rock-salt LiCl by HSE06@PBE → calculated band gap 7.55 eV [measured: band gap = 9.5 eV (NaCl structure, approximate value)]
AuCuSn8 (C222), -1% biaxial strain in the (001) plane by optB88-vdW → calculated band gap 0.00 eV
cubic TiSnO<sub>3</sub> by HSE06 → calculated band gap 1.98 eV [measured: TiSnO3 (R-3): band gap = 1.82 eV (powder, diffuse reflectance)]
AlGa<sub>2</sub>As<sub>3</sub> (Imm2), (001) biaxial strain, ε<sub>∥</sub> = +2%, ε<sub>⊥</sub> = 0 by PBE0@PBE → calculated band gap 1.90 eV
B2NP (Pmm2) by HSE06@PBE → calculated band gap 2.04 eV
SiGeO<sub>4</sub> (Cmmm), -1.5% axial strain in the [001] direction by HSE06@PBE → calculated band gap 4.80 eV
HfSnSi2O8 (I-4m2), -3.6% biaxial strain in the (001) plane, other dimensions held by HSE06@PBE → calculated band gap 5.30 eV
ZnSiN<sub>2</sub> (R3m), +1.6% biaxial strain parallel to (0001) by PBE0@PBE → calculated band gap 2.55 eV
AlCoTi<sub>4</sub>N<sub>2</sub> (P-6m2), uniaxial [0001] strain of +3%, laterally clamped by WC → calculated band gap 0.00 eV
AlFe<sub>2</sub>Mo (I4/mmm), +1.5% biaxial strain parallel to (001) by PBEsol → calculated band gap 0.00 eV
Sc2YAlO6 (P-6m2), on the lattice of Sc2InAlO6 by r²SCAN → calculated band gap 4.03 eV
HfZr<sub>3</sub>O<sub>8</sub> (Pmm2) by rSCAN → calculated band gap 4.67 eV
CdSnS<sub>2</sub> (P4mm) by PBE+D2 → calculated band gap 0.00 eV
SnBaCO (P3m1) by PBEsol (remark: doubtful: the gap is so narrow that the bands may be crossed or inverted) → calculated band gap 0.08 eV
wurtzite AlN (P63mc), -0.75% biaxial strain in the (0001) plane by HSE06@PBE → calculated band gap 5.55 eV [measured: unstrained AlN (hexagonal, P63mc): band gap = 6.0 eV]
SiGe<sub>5</sub>N<sub>8</sub> (Cc) by PBE → calculated band gap 2.86 eV
Ge<sub>3</sub>Si<sub>5</sub> (Cmm2), at 4 GPa by HSE06 → calculated band gap 0.91 eV
Ti2ZrMoSi4 (Pm), -2% uniaxial strain along [001] by WC → calculated band gap 0.00 eV
Pb4SSeTe2 (P3m1) by PBE0 → calculated band gap 2.04 eV
Al<sub>3</sub>Ga<sub>5</sub>As<sub>8</sub> (P3m1), ordering with P3m1 symmetry, 25% of pairs unlike by HSE06@PBE → calculated band gap 1.27 eV
W<sub>2</sub>Se<sub>3</sub>Te (P3m1), -0.5% biaxial strain parallel to (0001) by PBE0@PBE → calculated band gap 1.92 eV
Cd<sub>3</sub>Mn<sub>3</sub>O<sub>8</sub> (C2/m) by PBEsol → calculated band gap 0.00 eV
AlIn<sub>2</sub>P<sub>2</sub>As (Cm), +1% axial strain in the [010] direction by PBE0 → calculated band gap 2.50 eV
HgBaAs (P6<sub>3</sub>/mmc) by PBEsol → calculated band gap 0.00 eV
Hf<sub>3</sub>Ge<sub>3</sub>N<sub>8</sub> (C2) by HSE06@PBE → calculated band gap 3.02 eV
Ga<sub>2</sub>InB<sub>2</sub>P<sub>5</sub> (I-4m2), +1% biaxial strain parallel to (001) by HSE03 → calculated band gap 0.99 eV
GaSc<sub>6</sub>N<sub>7</sub> (Immm), +0.5% biaxial strain parallel to (100) by PBE → calculated band gap 0.24 eV
Y2SiWO8 (I-4) by HSE06@PBE → calculated band gap 4.73 eV
PtSnSSe<sub>3</sub> (Pm) by rev-vdW-DF2 → calculated band gap 0.46 eV
Sn<sub>4</sub>S<sub>3</sub>Te<sub>5</sub> (Pm) by r2SCAN+D3(BJ) → calculated band gap 0.00 eV
wurtzite CdS, -2.4% axial strain in the [11-20] direction by PBE0 → calculated band gap 2.65 eV [measured: unstrained CdS (greenockite, P63mc): band gap = 2.4 eV]
GeSi<sub>2</sub> (Cm) by HSE06@PBE → calculated band gap 1.06 eV